Calculated properties

Mo-Pt-Pd compound Mo2PtPd6 in C2/m, no. 12, (001) facet, 11.6 Å film by r2SCAN -> calculated band-gap energy 0.0 eV
LaSb2O4Cl in P4/mmm by HSE06 -> calculated band-gap energy 1.4 eV
rhombohedral Bi2Te3 by r2SCAN+D3(BJ) -> calculated band-gap energy 0.7 eV; vs measured: band gap = 0.13 eV (trigonal)
Cd2Hg2Te3S in P1 by PBEsol -> calculated band-gap energy 0.0 eV
Hf-Au-Cu-In compound HfAuCuIn, (110) film, about 9 Å thick by PBEsol -> calculated band-gap energy 0.0 eV
IrSbTe in P213, no. 198 by HSE06 -> calculated band-gap energy 1.3 eV
YSc2AlInN5 in C2/m, no. 12 by LDA -> calculated band-gap energy 1.0 eV
Sr-Au-In compound SrAuIn3 in Fmm2, no. 42 by HSE06 -> calculated band-gap energy 0.0 eV
AsPTe3 in C2/m, no. 12 by PBEsol+D3(BJ) (remark: doubtful: the gap is so narrow that the bands may be crossed or inverted) -> calculated band-gap energy 0.0 eV
Sc-Zr-Zn compound ScZr2Zn6 in P6/mmm, no. 191, (10-10) facet, 12.8 Å film by HSE06 -> calculated band-gap energy 0.0 eV
ordered LaTe0.75S0.25 in R-3m, no. 166, (11-20) facet, 6.5 Å film by HSE06 -> calculated band-gap energy 0.0 eV
lanthanum lead iodide (La2PbI2) in P-3m1, no. 164 by HSE06+D3(BJ) -> calculated band-gap energy 0.5 eV
CoSe2 in Fd-3m, (001) surface, 11.9 Å film by HSE06 -> calculated band-gap energy 0.0 eV; vs measured: bulk CoSe2 (Pa-3): band gap = 0 eV (a metal, no gap)
AgGaSO in I212121, no. 24 by B1WC -> calculated band-gap energy 1.2 eV
vanadium molybdenum carbide (VMoC) in P3m1, no. 156, (11-20) facet, 4.4 Å film by HSEsol -> calculated band-gap energy 0.0 eV; vs measured: bulk VMoC (hexagonal): band gap = 0 eV (a metal, no gap)
Sc2InN3 in Cmcm, (001) surface, 4.5 Å film by HSEsol -> calculated band-gap energy 2.5 eV
potassium aluminum niobium oxide (KAl2NbO6) in C2/c, no. 15, (001) facet, 11.3 Å film by TASK -> calculated band-gap energy 3.5 eV
Pd-Au-In compound PdAuIn2, (110) film, about 12 Å thick, with Ag for the outermost In by r2SCAN -> calculated band-gap energy 0.0 eV
Zr-Nb-Pd compound Zr4NbPd3 in P4/mmm, no. 123, (110) facet, 9.6 Å film by PBEsol -> calculated band-gap energy 0.0 eV
iron hafnium silicide (Fe2HfSi2) in Pbcm, no. 57 by vdW-DF-C09 -> calculated band-gap energy 0.0 eV
calcium yttrium sulfide (CaYS2) in P63/mmc, no. 194 by PBEsol -> calculated band-gap energy 0.0 eV
cadmium mercury zinc selenide (Cd2HgZn2Se5) in R3m, no. 160, (11-20) facet, 4.2 Å film by HISS -> calculated band-gap energy 3.0 eV
Pb4SnS4Te in R3m, no. 160 by LDA -> calculated band-gap energy 0.3 eV
V-Rh compound V2Rh3 in Immm, no. 71 by r2SCAN -> calculated band-gap energy 0.0 eV